DFT results

Fe₂Co₃Pt₃ in P4mm
functional: LAK
cell volume per atom: 13.7 A^3/atom

ZrNb₅CN₅ in P3m1, uniaxial [112̄0] strain of +3%
functional: r2SCAN
cell volume per atom: 11.2 A^3/atom

Ta₂Mo in Fmmm
functional: PBE
D(E) averaged from about 0.2 eV below to about 0.2 eV above EF: 0.900 states/eV per atom
average Fermi velocity: 5.624 10⁵ m/s

Cd2SnGeO6 in R3
functional: MACE-MPA-0 (machine-learned potential)
elastic stiffness constant C44: 70.18 GPa

CoNiB in Ima2
functional: PBEsol
cell volume per atom: 8.4 A^3/atom

GeSi₂ in P3m1
functional: PET-OMat-S (machine-learned potential)
cell volume per atom: 21.4 A^3/atom

KBiZr₂O₆ in Amm2
functional: SevenNet-l3i5+D3(BJ) (machine-learned potential)
wavenumber of the lowest-lying optical phonon at the Brillouin zone centre (negative if imaginary): -32.92 cm^-1

In₄C₂Sn in R3m, +1.5% (0001) biaxial strain
functional: vdW-DF-C09
D(E) averaged from about 0.2 eV below to about 0.2 eV above EF: 0.325 states/eV per atom

Sb₂TiScO₆ in I4/m, at 12 gigapascals
functional: LDA
lattice parameter along the a axis: 5.317 Å
unit-cell parameter c: 7.873 Å
density ρ: 6.451 g/cm³
average nearest-neighbor distance ⟨dNN⟩: 2.014 Å
Sc-site bond length averaged over the 6 nearest neighbours: 2.025 Å

Fe₂CoPd in P4/mmm
functional: WC
D(E) averaged from about 0.2 eV below to about 0.2 eV above EF: 0.967 states/eV per atom
average Fermi velocity: 3.612 10⁵ m/s
spin polarization P close to the Fermi level: -61.90 %
max. atomic spin moment ms: 2.736 Bohr magnetons

WTiS₃Se in P3m1, using the WZrS₃Se cell parameters
functional: rev-vdW-DF2
average nearest-neighbor distance ⟨dNN⟩: 2.473 Å
Ti-site bond length averaged over the 6 nearest neighbours: 2.446 Å

ordered W₀.₅Mo₀.₅Se₁.₇₅Te₀.₂₅ in P3m1
functional: LDA
remark: doubtful: it includes the strain energy of another functional's geometry
E_form: -0.59 eV per atom

Li₃Co₂CuO₆ in C2/m
functional: WC
max. atomic spin moment ms: 0.757 Bohr magnetons

MgHfO₃ (magnesium hafnate) in Cmce
functional: PBE0@PBE
theoretical band gap Eg: 5.75 eV

Cu in Fm-3m
functional: PBEsol
cell volume per atom: 11.2 A^3/atom
lab value: volume 11.49 Å³/atom (180 K, diffraction)

ordered PbZr₀.₅Ti₀.₅O₃ in P4mm, uniaxial [001] strain of -2%
functional: CHGNet 0.3.0+D3(BJ) (machine-learned potential)
elastic strain energy: 1.700 meV per atom
stress along the uniaxial loading direction (positive for tension): -2.050 GPa

ordered Si₀.₅Ge₂.₅N₄ in Pm, +1.6% (001) biaxial strain
functional: PBEsol
theoretical direct band gap: 2.202 eV

Sb₃In₂ in P3̄m1
functional: PET-OMAD-S (machine-learned potential)
remark: doubtful: it relaxed to a cell whose proportions differ from the given one's by over 8%
cell volume per atom: 28.7 A^3/atom

trigonal tellurium, shear strain of +0.75% between the [11̄00] and [112̄0] directions
functional: PBE+D3(BJ)
elastic strain energy: 0.118 meV per atom
tangential stress: 0.160 GPa

AuIn₂ in R3m, uniaxial [0001] strain of +0.75%
functional: PBE
lattice parameter along the a axis: 3.695 Å
unit-cell parameter c: 19.14 Å
density ρ: 9.388 g/cm³
average nearest-neighbor distance ⟨dNN⟩: 2.884 Å
d_min(In–first shell): 2.883 Å
maximum distance from In to its first-shell neighbors: 2.885 Å
lab value: unstrained AuIn2 (Fm-3m): density 10.3 g/cm³

wurtzite InP in P63mc
functional: PET-OMat-S (machine-learned potential)
isotropic shear modulus μ (Hill approximation): 31.44 GPa
polycrystalline Young's modulus (Hill): 79.78 GPa
elastic stiffness constant C11: 102.1 GPa
elastic stiffness constant C12: 41.34 GPa
elastic stiffness constant C13: 27.71 GPa
elastic stiffness constant C33: 120.0 GPa
lab value: InP (F-43m): shear modulus 34.3 GPa (isotropic average of measured elastic constants), Young's modulus 89 GPa

ordered Cd₀.₇₅Zn₀.₂₅Te₀.₅Se₀.₅ in Pm, -2.25% (001) biaxial strain
functional: PBEsol
cell volume per atom: 28.7 A^3/atom

Mo2Ti2CN3 in R3m, on the lattice of Zr2Ti2CN3
functional: r2SCAN
average nearest-neighbor distance ⟨dNN⟩: 2.183 Å
Mo-site bond length averaged over the 6 nearest neighbours: 2.263 Å

ordered In₁.₅Ga₀.₅O₃ in R32, ordered R32 structure with 38% unlike-atom pairs
functional: PBE
relative energy vs. R3 ordering: 0.368 meV per atom

cubic monostrontium ruthenate in Pm3̄m
functional: PBE
cell volume per atom: 12.5 A^3/atom
lab value: SrRuO3 (Pnma): volume 12.08 Å³/atom (diffraction)

HfS₂ (hafnium(IV) sulfide) in Pa3̄
functional: GW (G0W0 from PBEsol)
theoretical band gap Eg: 1.13 eV
lab value: HfS2 (P-3m1): band gap 1.96 eV

Sc₃YB₂N₆ in Cm, -3% (100) biaxial strain
functional: PBEsol
theoretical band gap Eg: 1.90 eV

Sn2Ge2SSe3 in Pm, -2.4% uniaxial strain along [100]
functional: rev-vdW-DF2
lattice parameter along the a axis: 4.262 Å
unit-cell parameter b: 4.058 Å
unit-cell parameter c: 11.41 Å
density ρ: 5.483 g/cm³
average nearest-neighbor distance ⟨dNN⟩: 2.609 Å
d_min(Ge–first shell): 2.435 Å

TiTaRuCo5 in Pmm2
functional: r2SCAN
lattice parameter along the a axis: 3.623 Å
unit-cell parameter b: 3.629 Å
unit-cell parameter c: 7.252 Å
density ρ: 10.88 g/cm³
average nearest-neighbor distance ⟨dNN⟩: 2.530 Å
d_min(Ti–first shell): 2.506 Å

Ge3Hf3N8 in P-6
functional: PET-OMat-S (machine-learned potential)
E_form: -0.75 eV per atom

BiSb5Se2Te7, sheet
functional: PBEsol
harmonic mean of the directional hole effective masses: 0.334 m_0

K₂AgBr₃ in P3̄m1
functional: PET-MAD-S 1.6 (machine-learned potential)
bulk modulus K: 22 GPa